r2SCAN predicts that MAX-phase Ti₂GaC has a volume per atom of 14 Å3/atom. PBEsol gives cubic boron arsenide (F4̄3m, #216) (under uniaxial strain of +2.4% in the [001] direction) a volume per atom of 14 Å3/atom. Experiment gives unstrained BAs (F-43m) a volume of 13.63 Å³/atom (diffraction).